[GFN1-xTB (tight binding)] monoclinic ZrSi2N4 (space group Pm): volume = 12.6 Å³ per atom
[PET-OMat-S+D3(BJ) (machine-learned potential)] anatase-type ZrO2 (space group I41/amd): volume = 14.4 Å³ per atom [experiment: ZrO2 (P21/c): volume 11.73 Å³/atom (298 K, diffraction)]